First-principles data

kamiokite (Mo3Fe2O8) | vdW-DF3-opt2 | enthalpy of formation: -1.8 eV atom⁻¹
wulfenite (PbMoO4) (I41/a) | r2SCAN+D4 | maximum phonon frequency at Γ with the non-analytical term correction: 896 cm^-1
rhombohedral SbI3 (No. 148) | PBE0 | calculated energy band gap: 3.7 eV [measured: band gap 2.3 eV]
CdCl2-type NiCl2 (R-3m) | PBEsol+U (remark: on the crystal relaxed again in that) | ε_inf: 3.41
alpha-CsCl (No. 221) | HSE06 (remark: without LO-TO splitting) | maximum zone-center phonon frequency (no LO-TO splitting): 80 cm^-1 [measured: CsCl (Pm-3m): highest zone-centre phonon 101 cm⁻¹ (film, far-infrared transmission)]
alunite (KAl3S2O14H6) | BEEF-vdW | average volume per atom: 10 Å^3/atom [measured: volume 9.32 Å³/atom (diffraction)]
CuAg3S2 (No. 141) | OFR2 | length of lattice vector a: 8.379 Å | cell parameter along the c axis: 12.080 Å [measured: a = 8.671, c = 11.757 Å (diffraction)]
α-CoI2 (No. 164) | B3LYP (remark: it relaxed far from the starting structure) | μ_spin(Co): 2.61 Bohr magnetons
Ga5Gd3O12 (No. 230) | HSEsol | average volume per atom: 12 Å^3/atom [measured: volume 11.87 Å³/atom (diffraction)]
PdTe2 (No. 164) | PBE | length of lattice vector a: 4.101 Å | cell parameter along the c axis: 5.205 Å [measured: a = 4.024, c = 5.113 Å (113 K, diffraction)]
wurtzite BeO (No. 186), with r2SCAN cell and atomic positions | evGW0 | calculated minimum vertical gap between the valence and conduction bands: 11.51 eV [measured: band gap 10.63 eV (wurtzite, 77 K, direct)]
ZnBaP2O7 (No. 2) | r2SCAN0 | ε_inf: 2.68
Sn2P2S6 (No. 7) | HSE06, corrected for spin-orbit coupling (remark: it relaxed far from the starting structure) | calculated minimum vertical gap between the valence and conduction bands: 2.96 eV
In3La (No. 221) | revPBE+D3 | length of lattice vector a: 4.707 Å [measured: a = 4.732 Å]
Pb3Y5 (No. 193) | revPBE+D3 | length of lattice vector a: 8.954 Å | cell parameter along the c axis: 6.518 Å
SnTl2S3 (No. 12), at the r2SCAN+rVV10 geometry | CAM-B3LYP | calculated energy band gap: 3.9 eV [measured: band gap 1.44 eV (monoclinic)]
inverse spinel Fe2NiO4 (No. 74) | PBE+U | average volume per atom: 11 Å^3/atom
K2MgC2O6 (No. 166) | BLYP | shear modulus of a randomly oriented polycrystal: 25.8 GPa | isotropic modulus of elasticity E: 65.2 GPa | isotropic Poisson's ratio: 0.263 | elastic tensor component C11: 139 GPa | elastic tensor component C12: 47.2 GPa | elastic tensor component C13: 17.4 GPa
CoP2 (No. 14), with r2SCAN cell and atomic positions | LC-ωPBE | calculated minimum vertical gap between the valence and conduction bands: 4.86 eV [measured: band gap 0.34 eV (powder, temperature dependence of resistivity)]
8H hexagonal perovskite Ta3Ba4LiO12 | PBEsol | static εr: 40 [measured: Ta3Ba4LiO12 (8H): static permittivity 28 (polycrystal, 298 K)]
B1 HfC | PBE | bulk modulus B: 235 GPa [measured: bulk modulus 241 GPa (298 K)]
perovskite KNiF3 (Pm-3m) | PBE | μ_spin(Ni): 1.56 Bohr magnetons [measured: ordered moment 2.2 μB (cubic, for Ni, 4.2 K)]
C15 Co2Zr (No. 227) | PBE0 (remark: in its own antiferromagnetic order) | total magnetic moment per atom: 0.0 μB/atom
ZrLi2F6 (No. 162) | r2SCANh | length of lattice vector a: 4.939 Å | cell parameter along the c axis: 4.632 Å [measured: a = 4.98, c = 4.66 Å (diffraction)]